{"formula": "Ta2NbP3", "sg": "R32", "case": "(10-10) slab, 4.9 Å thin film", "xc": "PBEsol", "density of states within about 0.2 eV of the Fermi level [states/eV per atom]": 0.854}
{"formula": "Sc2W2C3", "sg": "C2/m", "case": "(001) slab, 5.2 Å thin film", "xc": "HSE06", "density of states within about 0.2 eV of the Fermi level [states/eV per atom]": 0.348}
{"formula": "CuAgHfP2", "sg": "Cm", "xc": "PET-OMat-S (machine-learned potential)", "energy of mixing from Cu2HfP2 and Ag2HfP2 in the P-3m1 structure [meV/atom]": 28.39}
{"formula": "SrPtH4", "sg": "Immm", "case": "neutral copper interstitial (Cu_i), 36-atom cell, μi = μi(pure element)", "xc": "PET-OMat-S (machine-learned potential)", "formation energy [eV]": 0.94}
{"formula": "CaZrNb2O8", "sg": "I-4m2", "xc": "HSE06", "calculated band gap [eV]": 4.70}
{"formula": "RuTlTeO6", "sg": "P312", "xc": "HSE06", "calculated band gap [eV]": 0.00}
{"formula": "PbSbO2I", "sg": "P2_1/m", "xc": "r2SCAN", "remark": "doubtful", "hole mass (harmonic mean over directions) [m_e]": 1.202}
{"formula": "La2RhGa", "sg": "P2_1/m", "xc": "PET-OMAD-S (machine-learned potential)", "remark": "without LO-TO splitting", "highest zone-center phonon [cm⁻¹]": 169}
{"formula": "RuZn4Cd2", "sg": "I4/mmm", "xc": "PET-OMat-S (machine-learned potential)", "shear modulus (Hill average) [GPa]": 42.82, "Young's modulus (Hill average) [GPa]": 111.3, "highest zone-centre vibration of the computed cell [cm⁻¹]": 223.6, "energy of mixing from RuZn6 and RuCd6 in the Fm-3m structure [meV/atom]": 64.72, "Poisson's ratio (Hill average)": 0.300, "longitudinal speed of sound in a polycrystal [km/s]": 4.333}
{"formula": "Al2TaNbO8", "sg": "Cm", "case": "neutral missing aluminum atom (V_Al) (site 1 of 2), 36-atom cell, μi = μi(pure element)", "xc": "HSE06", "formation energy [eV]": 13.86}
{"formula": "LaNi6Si4", "sg": "P-6m2", "case": "neutral missing silicon atom (V_Si) (9-fold site), 33-atom cell, μi = μi(pure element)", "xc": "r²SCAN+rVV10", "formation energy [eV]": 3.49}
{"formula": "KLaNb2O6", "sg": "I-42m", "case": "(100) surface, 5.6 Å film", "xc": "PBEsol", "surface energy [J/m²]": 1.21}
{"formula": "HfZr2Ti4N7", "sg": "R3m", "case": "oxygen on the nitrogen site (O_N) (site 4 of 7), 4.76% O substitution", "xc": "r²SCAN+SOC", "density of states within about 0.4 eV of the Fermi level [states/eV per atom]": 0.372}
{"formula": "paratellurite (TeO2)", "expt.": "optical gap = 3.69 eV (from a Tauc plot for an indirect gap, at room temperature, by diffuse reflectance, on a powder)", "xc": "LDA", "calculated band gap [eV]": 2.95}
{"formula": "CaCuAs", "sg": "P31m", "case": "Ni substituting for Cu, 1 in 9", "xc": "mBEEF", "calculated gap between filled and empty levels [eV]": 0.000}
{"formula": "La4P3F", "sg": "Cmmm", "case": "oxygen on the phosphorus site (O_P) (site 1 of 2), 1 of 12 replaced", "xc": "PBEsol", "density of states within about 0.4 eV of the Fermi level [states/eV per atom]": 0.434}
{"formula": "K4NaLiP2", "sg": "C2/m", "xc": "PET-OMat-S+D3(BJ) (machine-learned potential)", "shear modulus (Hill average) [GPa]": 8.25, "Young's modulus (Hill average) [GPa]": 21.77, "highest zone-centre vibration of the computed cell [cm⁻¹]": 288.1, "Poisson's ratio (Hill average)": 0.320, "longitudinal speed of sound in a polycrystal [km/s]": 4.086, "transverse speed of sound in a polycrystal [km/s]": 2.104}
{"formula": "CsSrCaO6I", "sg": "R3", "xc": "PBEsol", "elastic Debye temperature [K]": 309.9}
{"formula": "BaPt2As2", "sg": "I4/mmm", "case": "neutral As vacancy (4-fold site), 30-atom cell, from the pure elements", "xc": "HSE06", "remark": "doubtful: it includes the strain energy of another functional's geometry", "formation energy [eV]": 1.33}
{"formula": "stannite-type Cu2ZnSnS4", "case": "lutetium on the tin site (Lu_Sn), 1 of 4 replaced", "xc": "PET-OMAD-S (machine-learned potential)", "substitution energy [eV]": -2.61}
{"formula": "InGaBAs3", "sg": "Imm2", "xc": "HSE06", "calculated widest gap near the Fermi level [eV]": 0.711, "calculated gap between filled and empty levels [eV]": 0.711}
{"formula": "BaCdOSe", "sg": "P6_3mc", "case": "indium on the cadmium site (In_Cd), 1 of 8 replaced", "xc": "DD-RSH-CAM", "remark": "doubtful: the k-mesh, or the interpolation on it, may be too coarse", "calculated widest gap near the Fermi level [eV]": 2.034}
{"formula": "CrF5", "sg": "C2/c", "case": "chlorine on the fluorine site (Cl_F) (site 2 of 3), 1 of 30 replaced", "xc": "LDA", "net spin moment of the cell [μB]": 6, "largest spin moment on one atom [μB]": 0.952}
{"formula": "Cu3AsS4", "sg": "P-43m", "xc": "vdW-DF3-opt2", "density of states within about 0.4 eV of the Fermi level [states/eV per atom]": 0.386}